## triclinic PdFeSbO5 (space group P-1)
r2SCAN+U+rVV10 results
formation energy per atom: -1.32 eV per atom

## MnGaAlTe3Se (space group P1)
r2SCAN+rVV10 results
formation energy per atom: -0.58 eV per atom

## hexagonal SnY3 (space group P63/mmc)
r2SCAN meta-GGA results
formation energy per atom: -0.47 eV per atom

## HP3-SiS2, spin polarisation off
r2SCAN+rVV10 results
formation energy per atom: -0.75 eV per atom
experiment: SiS2 (Ibam): formation enthalpy = -250 kJ/mol, or -0.88 eV/atom (298 K, thermochemical tables)

## orthorhombic VHfCuO5 (space group Pnma)
r2SCAN meta-GGA results
formation energy per atom: -2.56 eV per atom

## orthorhombic Fe3Li2O5 (space group Cmcm)
r2SCAN+U results
formation energy per atom: -1.82 eV per atom

## PdAl2O4 (space group P2/m)
r2SCAN+rVV10 results
formation energy per atom: -2.53 eV per atom

## orthorhombic Y2Ba2S5 (space group Cmcm)
r2SCAN meta-GGA results
formation energy per atom: -2.41 eV per atom

## monoclinic CrMgCuLiO4 (space group Cm)
r2SCAN+U results
formation energy per atom: -2.11 eV per atom

## tetragonal CuNiW2 (space group I-4m2)
r2SCAN meta-GGA results
formation energy per atom: 0.35 eV per atom

## KBe4P3 (space group P4/mmm)
r2SCAN meta-GGA results
formation energy per atom: -0.47 eV per atom

## triclinic GaSc3O4 (space group P-1)
r2SCAN meta-GGA results
formation energy per atom: -3.21 eV per atom

## orthorhombic Mn7C (space group Pmm2)
r2SCAN meta-GGA results
formation energy per atom: -0.01 eV per atom

## NiTeO4 (space group P21/c)
PBE0 results
formation energy per atom: -1.15 eV per atom

## rhombohedral Cu5Co3 (space group R-3m)
r2SCAN meta-GGA results
formation energy per atom: 0.02 eV per atom

## Cs2CuGaAt6 (space group Cm)
r2SCAN+rVV10 results
formation energy per atom: -0.80 eV per atom

## triclinic Li3AlSiO7C (space group P-1)
HSE06 hybrid DFT results
formation energy per atom: -2.43 eV per atom

## triclinic TaSnGaS5 (space group P1)
r2SCAN+rVV10 results
formation energy per atom: -0.81 eV per atom

## NbCo2As3 (space group P21/c)
r2SCAN+rVV10 results
formation energy per atom: -0.24 eV per atom

## cubic Hg4NaSbSe3 (space group P-43m)
r2SCAN+rVV10 results
formation energy per atom: -0.23 eV per atom

## orthorhombic Sc3Ge2 (space group Pmma)
r2SCAN meta-GGA results
formation energy per atom: -0.85 eV per atom

## monoclinic Sn3S5 (space group Pm)
r2SCAN+rVV10 results
formation energy per atom: -0.50 eV per atom

## orthorhombic Cu3Co2Y (space group Cmmm)
r2SCAN meta-GGA results
formation energy per atom: -0.09 eV per atom

## hexagonal Ir3Fe (space group P63/mmc)
r2SCAN meta-GGA results
formation energy per atom: -0.07 eV per atom